{"formula": "alpha-ThC₂", "xc": "PBEsol", "cell parameter a [Å]": 6.664, "lattice parameter b [Å]": 4.221, "cell length c [Å]": 6.643, "β angle [°]": 103.79, "experiment": "a = 6.691, b = 4.231, c = 6.744 Å (monoclinic C2/c, powder, on the paper's own axes)"}